Calculated properties

At the DFT (r2SCAN) level, Sr3La2UN6 [C2/m] shows a conduction-band density-of-states effective mass of 5.1 m_e, an effective DOS Nc (T = 300 K) of 2.9e+20 per cm³, a ΔE to next CB of 0.02 eV, a hole mass of 1.8 m_e, a valence band DOS mass of 5.6 m_e and an effective density of states in the valence band at 300 K of 3.3e+20 per cm³.
At the DFT (r2SCAN) level, monoclinic strontium osmium oxide SrOsO₃ [C2/m] shows a valence-band separation Ev1 − Ev2 within the VBM spin channel of 0.01 eV.
According to hybrid DFT (HSE06), monoclinic barium iron oxide Ba₂Fe₂O₅ [C2/c] has a largest sphere-integrated Fe moment magnitude of 3.63 μB and a largest sphere-integrated O moment magnitude of 0.26 μB. Experimentally, BaFeO2.5 (monoclinic vacancy-ordered perovskite, P21/c) has an ordered moment of 4.2 μB (for Fe, 300 K, neutron powder diffraction).
According to DFT (r2SCAN), tetragonal barium magnesium aluminum silicide BaMgAlSi₂ [I-4m2] has a Mg quadrupolar coupling constant CQ (absolute value) of 1.79 MHz, a Mg NQR frequency ν_NQR (highest line) of 0.538 MHz, an EFG Vzz (Al) of 0.09 ×10²¹ V/m², an EFG asymmetry parameter η at the Al site of 0.00, an Al quadrupolar coupling constant CQ (absolute value) of 0.318 MHz and an Al NQR frequency ν_NQR (highest line) of 0.095 MHz.
According to r2SCAN shifted to the HSE06 gap, trigonal indium aluminum fluoride InAl₂F₉ [P321] has an ordinary refractive index at 589 nm of 1.40 and a refractive index along the c axis at 589 nm of 1.41.
At the hybrid DFT (HSE06) level, rhombohedral K₈OBr₃Cl₃ [R-3m] shows a theoretical band gap Eg of 3.08 eV.
According to r2SCAN+rVV10, C5H8NO3PS [P21/c] has a VB1–VB2 splitting of 0.00 eV.
At the DFT (r2SCAN) level, rhombohedral Ca-Mg-Co compound CaMg₂Co₉ [R-3m] (remark: metallic, and in good metals electrons carry most of the heat) shows a B/G of 2.42, a longitudinal elastic wave velocity (vl) of 5.43 km s⁻¹, a shear wave velocity of 2.81 km s⁻¹, an average sound speed v_avg of 3.14 km s⁻¹, a θ_Debye of 392 K and a κL,min of 1.1 W/m-K.
At the DFT (r2SCAN) level, monoclinic nickel sulfide Ni₂S [C2/c] shows an EFG Vzz (Ni) of -6.15 ×10²¹ V/m², an EFG asymmetry parameter η at the Ni site of 0.30, a Ni quadrupolar coupling constant CQ (absolute value) of 24.1 MHz, a Ni NQR frequency ν_NQR (highest line) of 12.2 MHz, an EFG Vzz (S) of -3.61 ×10²¹ V/m² and an EFG asymmetry parameter η at the S site of 0.31.
According to r2SCAN+rVV10, monoclinic technetium bromide TcBr₄ [P2/c] has a valence-band separation Ev1 − Ev2 within the VBM spin channel of 0.00 eV.
At the r2SCAN+rVV10 level, monoclinic tin technetium fluoride SnTc₂F₈ [C2/m] shows a valence-band separation Ev1 − Ev2 within the VBM spin channel of 0.01 eV.
According to DFT (r2SCAN), tetragonal La-Mg-Ag compound La₃MgAg₂ [P4/mmm] has a resistivity × MFP, worst axis of 19.1 ×10⁻¹⁶ Ω m² and a transport spin polarization Pt of -7 %.
At the DFT (r2SCAN) level, tetragonal francium indium oxide FrInO₂ [I-42d] shows a CBM effective mass of 0.30 m_e.
According to r2SCAN+rVV10, orthorhombic K-Ba-Hg-Bi compound K₂BaHgBi₂ [Pmc2₁] has a K 3p orbital occupancy per atom of 6.0, an occupied K 3p band center relative to the Fermi level of -15.18 eV, a Ba 5p orbital occupancy per atom of 6.0, an occupied Ba 5p band center relative to the Fermi level of -13.66 eV, a Hg 5d orbital occupancy per atom of 10 and an occupied Hg 5d band center relative to the Fermi level of -7.05 eV.
At the DFT (r2SCAN) level, Pm(BH4)3 [Fm-3c] (remark: 4f levels left out) shows a theoretical minimum direct band gap of 5.00 eV.
According to r2SCAN+rVV10, tetragonal silver tin telluride Ag₄SnTe₅ [I4/m] has a bare conduction-electron plasma energy Ep of 4.56 eV, a minimum unscreened ħω_p over polarizations of 4.28 eV, a lowest plasmon excitation energy of 14.68 eV, a −ε′/ε″ (633 nm) of 0.35, a solar-weighted absorptance of an optically thick sample of 40 % and a visible light transmission (VLT) through a 10 nm film of 43 %.